## 1T-SnSe2 in P-3m1
GW (G₀W₀@LDA) results
calculated band gap: 0.68 eV
measured: band gap 1.23 eV (piezoreflectance and absorption)

## ordered Mg₀.₅Hg₀.₅Te in No. 160
HSE06@PBE results
calculated smallest direct gap: 0.998 eV

## LuAl3C3 in P63/mmc, on the lattice of ScAl3C3
PBEsol results
density of states within about 0.4 eV of the Fermi level: 0.045 states/eV per atom

## InAlN2 in P3m1
HSE06 results
calculated smallest direct gap: 1.240 eV
measured: Al0.5In0.5N (alloy, wurtzite, P63mc): optical gap 2.56 eV (film, sputtered on sapphire, degenerate n-type 10^20-10^21 cm-3, Burstein-Moss shifted)

## CdZn2Te3 in I-4m2, +1.5% shear strain between [001] and [110]
PBEsol results
remark: without LO-TO splitting
top optical phonon: 185 cm-1

## ordered Si₀.₅Ge₀.₅ in No. 156, at 1 gigapascals
PET-MAD-S 1.6 (machine-learned potential) results
remark: without LO-TO splitting
top optical phonon: 492 cm-1
measured: Si0.5Ge0.5 (diamond-type random alloy, Fd-3m): highest zone-centre phonon 490 cm⁻¹ (film, 300 K, Raman scattering)

## fcc platinum
PET-MAD-S 1.6 (machine-learned potential) results
longitudinal speed of sound in a polycrystal: 3.471 km/s
transverse speed of sound in a polycrystal: 1.171 km/s
elastic Debye temperature: 159.3 K
measured: longitudinal speed of sound 3.96 km/s (298 K), transverse speed of sound 1.76 km/s, Debye temperature 230 K (approximate value)

## Mg₃Cu₂O₄Cl₂ in No. 139
r²SCAN results
calculated band gap: 0.00 eV

## ordered W₀.₅Mo₀.₅Te₂ in No. 187, uniaxial ε_[11̄00] = +1.6%, ε_⊥ = 0
rVV10 results
lowest optical phonon at the zone centre (negative if imaginary): 20.92 cm⁻¹

## MoTi₂N₃ in No. 164
LDA results
remark: doubtful: it includes the strain energy of another functional's geometry
energy of formation: -1.63 eV/atom

## ordered GeS₀.₅Se₀.₅, nanosheet, biaxially strained in plane by +4.8%
HSE06@PBE results
calculated band gap: 2.10 eV

## lead metasilicate in No. 221
SevenNet-l3i5 (machine-learned potential) results
volume: 10.5 Å³/atom
measured: PbSiO3 (P2/c): volume 14.79 Å³/atom (diffraction)

## gold(I) fluoride in No. 139
rev-vdW-DF2 results
volume: 15.9 Å³/atom

## Ni3Sn4 in C2/m
LAK results
density of states within about 0.2 eV of the Fermi level: 0.397 states/eV per atom

## Ca₂Mn₃Ge₂ in No. 51
PBE results
volume: 20.4 Å³/atom

## RuFeTe₄ in No. 10, uniaxial strain ε = -1% along [010]
MACE-MPA-0 (machine-learned potential) results
remark: without LO-TO splitting
top optical phonon: 245 cm-1

## indium monosulfide in No. 12
r2SCAN+rVV10 results
energy of formation: -0.75 eV/atom
measured: InS (Pnnm): formation enthalpy -33.6 kcal/mol (298 K, combustion calorimetry)

## Mg3Hg3Zn2S8 in C2/m
MACE-MPA-0+D3(BJ) (machine-learned potential) results
lowest optical phonon at the zone centre (negative if imaginary): -79.94 cm⁻¹

## PbHgS₂ in No. 187
PET-OMat-S (machine-learned potential) results
remark: doubtful: it includes the strain energy of another functional's geometry
energy of formation: -0.14 eV/atom

## ordered Mg₀.₅Hg₀.₅WO₄ in No. 3
PBEsol results
mean distance from the Hg site to its 6 nearest neighbours: 2.303 Å

## Ge₃As₄ in No. 227
PET-OMAD-S (machine-learned potential) results
energy of formation: 0.20 eV/atom

## TaS2, sheet, -1.5% biaxial strain in its plane
PBEsol results
remark: without LO-TO splitting
top optical phonon: 398 cm-1

## YSc₄AlN₆ in No. 5
r²SCAN results
energy of formation: -1.90 eV/atom

## FeCoB2 in P21/m, +1.2% shear strain between [100] and [010]
PBEsol results
calculated band gap: 0.00 eV